Compound  Symmetry  Case  Functional  Remark  Result  measured
ZrNbAlC  P63mc  -  GGA-PBEsol  -  elastic constant C33 261.7 GPa; elastic constant C44 120.7 GPa; νH 0.224; speed of sound (longitudinal, polycrystalline) 7.131 km s⁻¹; transverse acoustic velocity vT in polycrystalline form 4.252 km s⁻¹; Debye temperature from elastic constants 562.0 K  -
Pd₄Ga  Cmmm, no. 65  -  GGA-PBEsol  -  electronic density of states near the Fermi level (within about 0.2 eV) 0.544 states/eV per atom; G_VRH 50.48 GPa; Hill-averaged Young's modulus 137.6 GPa; νH 0.363; speed of sound (longitudinal, polycrystalline) 4.702 km s⁻¹; transverse acoustic velocity vT in polycrystalline form 2.179 km s⁻¹  -
AsOF  Pna2₁, no. 33  +2% uniaxial strain along [001]  r2SCAN+D3(BJ)  -  lowest optical-branch frequency at the BZ center (negative for an imaginary mode) 51.91 cm-1  -
MgAl  P4/mmm  -  HSE  without LO-TO splitting  highest optical phonon frequency at Γ 280 cm-1  -
TiTa₂Nb₂  C2/m, no. 12  -  DFT-LDA  -  formation energy from the elements 0.0 eV/atom  -
ZrSi3C4  Amm2  -  GGA-PBEsol  -  transverse acoustic velocity vT in polycrystalline form 4.594 km s⁻¹; Debye temperature from elastic constants 672.8 K  -
HfTi2S5Se  P3m1  on the lattice of HfZr2S5Se  r2SCAN+D3(BJ)  -  lowest optical-branch frequency at the BZ center (negative for an imaginary mode) -49.94 cm-1  -
Cs₂OsO₂F₄  C2/m, no. 12  +2.4% uniaxial strain along [001]  r²SCAN  -  strain energy 0.744 meV per atom; σ_uniaxial (tensile > 0) 0.518 GPa  -
In₆AlAs₇  R3m, no. 160  -  r²SCAN  -  lowest optical-branch frequency at the BZ center (negative for an imaginary mode) 26.53 cm-1; orientation-averaged phonon thermal conductivity at 300 K 17.64 W/m·K; lattice contribution to the thermal conductivity normal to the c axis at 300 K 19.26 W/m·K; κL,c(300 K) 14.39 W/m·K; average κL at 300 K (isotopically pure) 17.67 W/m·K  -
CsScTe₂  R3̄m, no. 166  -  GGA-PBEsol  -  orientationally averaged effective hole mass (harmonic average) 0.273 m_0; G_VRH 18.79 GPa; Hill-averaged Young's modulus 47.19 GPa; elastic constant C11 54.72 GPa; elastic constant C12 16.20 GPa  -
Sc₃HfSn₂C₂  P3m1, no. 156  -  r²SCAN  -  calculated bandgap 0.0 eV  -
HfFe₅  Cmmm, no. 65  -  r²SCAN  -  ρ 9.717 g/cm³; average nearest-neighbor distance 2.496 Å; lattice parameter along the a axis 4.159 Å; lattice parameter b 9.236 Å; c lattice constant 4.072 Å; ⟨d⟩ from the Fe site to its 12 NNs 2.677 Å  -
Cs3NaMo2O8  P-3m1  -  HSE  -  lattice parameter along the a axis 6.407 Å; c lattice constant 8.289 Å; ρ 4.178 g/cm³; average nearest-neighbor distance 2.091 Å; average bond length from Mo to its 4 closest atoms 1.759 Å  a = 6.344, c = 8.219 Å (powder, 295 K, X-ray diffraction)
La2AuSi3  P-6m2  -  DFT-LDA  doubtful: it includes the strain energy of another functional's geometry  formation energy from the elements -0.8 eV/atom  -
KAgGa2S4  I-42m  -  r²SCAN  -  lattice parameter along the a axis 5.310 Å; c lattice constant 13.51 Å; ρ 3.615 g/cm³; average nearest-neighbor distance 2.424 Å; average bond length from Ga to its 4 closest atoms 2.305 Å  -
MgZrZn  P4/nmm, no. 129  +3.6% biaxial strain in the (001) plane, other dimensions held  PET-MAD-S 1.6 (machine-learned potential)  doubtful: it relaxed to a cell whose proportions differ from the given one's by over 8%  strain energy 21.74 meV per atom; mean in-plane normal stress in the tension-positive convention 4.610 GPa  -